Hf3Si3N8 in C2, no. 5 (under an applied pressure of 10 GPa) was studied in PBEsol, where its theoretical E_gap equals 1.61 eV. tantalum dioxychloride in P4/mmm, no. 123 was studied in HSE06@PBE, where its theoretical E_gap equals 2.95 eV. inverse perovskite La3InN (-3% (001) biaxial strain, out-of-plane dimension fixed) was studied in r2SCAN, where its theoretical E_gap equals 0.00 eV. K2TaNbO6 in Fm-3m, no. 225 was studied in PBE, where its theoretical E_gap equals 1.66 eV. In the lab, KTa0.5Nb0.5O3 (alloy) shows a band gap of 3.6 eV. A two-dimensional structure of InSbSe2Te was studied in PW91, where its theoretical E_gap equals 0.62 eV. Sn3PO4F3 in R3, no. 146 was studied in PBEsol, where its theoretical E_gap equals 3.75 eV. Experimentally, it has a band gap of 4.31 eV (powder, 295 K, diffuse reflectance). GaAl3N4 in Cm, no. 8 (+2.4% (001) biaxial strain, out-of-plane dimension fixed) was studied in PBEsol, where its theoretical E_gap equals 3.03 eV. In experiments on Al0.75Ga0.25N (alloy, wurtzite, P63mc), the band gap is 5.25 eV (film, 300 K, deep-UV photoluminescence). 3C-silicon carbide in F-43m, no. 216 (uniaxially strained by -0.75% along [110]) was studied in PBEsol, where its theoretical E_gap equals 1.17 eV. When unstrained SiC (F-43m) is measured, the band gap is 2.3 eV. Within PBE, MnGaS2I in P2/m, no. 10 is found to have a theoretical E_gap of 0.34 eV. Hf2ZrTiO8 in P2/m, no. 10 (uniaxially strained by +0.5% along [001]) was studied in HSE06, where its theoretical E_gap equals 3.90 eV. hcp cobalt in P63/mmc, no. 194 (-2% (0001) biaxial strain) was studied in PBEsol, where its theoretical E_gap equals 0.00 eV. As measured, unstrained Co (P63/mmc) has a band gap of 0 eV (a metal, no gap). Within GW (G0W0 from PBE), HZO in P-4m2, no. 115 is found to have a theoretical E_gap of 5.89 eV. LiZrAu2 in Fm-3m, no. 225 (under an applied pressure of 2 GPa) was studied in PBEsol, where its theoretical E_gap equals 0.00 eV. Within PBE0, In2AlP2As in Cm, no. 8 (uniaxially strained by +1% along [010]) is found to have a theoretical E_gap of 2.50 eV. Ti8Si7Ge in P2/m, no. 10 (uniaxially strained by +2.4% along [100]) was studied in PBE, where its theoretical E_gap equals 0.00 eV. TaVSe5 in I4mm (on the lattice of TaNbSe5) was studied in PBEsol, where its theoretical E_gap equals 0.00 eV. Hg2SeTe in P-4m2 (+5.4% shear strain between [110] and [001]) was studied in WC, where its theoretical E_gap equals 0.00 eV. Within r2SCAN, Al3GaAs4 in P-43m, no. 215 is found to have a theoretical E_gap of 1.38 eV. As measured, Ga0.25Al0.75As (alloy, F-43m) has a band gap of 2.0 eV (300 K, indirect, Schottky barrier photoresponse). SnPtS4 in P2/m was studied in HSE06, where its theoretical E_gap equals 1.31 eV. ZrGeSiO6 in P2, no. 3 was studied in r2SCAN0, where its theoretical E_gap equals 7.20 eV. WMoNbO9 in P4mm, no. 99 (fixed WMoIrO9 cell) was studied in r2SCAN+rVV10, where its theoretical E_gap equals 0.00 eV. Within revPBE, Zn5SeTe4 in C2/m, no. 12 is found to have a theoretical E_gap of 0.00 eV. Within B3LYP, Zn5HgS3Te3 in P3m1 is found to have a theoretical E_gap of 1.28 eV. WSSe in P-3m1, no. 164 (+1.5% (0001) biaxial strain) was studied in HSE06@PBE, where its theoretical E_gap equals 1.14 eV. Experiment gives WSSe (P3m1) an optical gap of 1.84 eV (film, 1 layer, photoluminescence band centre). Mg3Zn5Te8 in Pmm2 (Pmm2 order with 54% unlike pairs) was studied in r2SCAN, where its theoretical E_gap equals 2.01 eV. Within PBE+U, NiO in R-3m is found to have a theoretical E_gap of 2.82 eV. Experimentally, it has a band gap of 3.86 eV (powder, diffuse reflectance). Within r2SCAN+rVV10, Ta3Nb3Pb2 in R32, no. 155 is found to have a theoretical E_gap of 0.00 eV. Sb2Se2Te in R-3m, no. 166 (+3% (0001) biaxial strain, out-of-plane dimension fixed) was studied in PBE+D3(BJ), where its theoretical E_gap equals 0.20 eV. Within GW (G0W0 from PBE), Ga3AlN4 in P3m1, no. 156 (under an applied pressure of 10 GPa) is found to have a theoretical E_gap of 4.01 eV. Experimentally, Ga3AlN4 (alloy, P63mc) has a band gap of 3.95 eV (film, 106 nm, 300 K, spectroscopic ellipsometry). BaSn3O4 in Cm, no. 8 was studied in GW (G0W0 from PBE), where its theoretical E_gap equals 1.18 eV. titanium oxydibromide in P4/mmm, no. 123 was studied in LDA (VWN), where its theoretical E_gap equals 0.48 eV. Within LDA, Y6ScInN8 in C2/m, no. 12 is found to have a theoretical E_gap of 0.41 eV.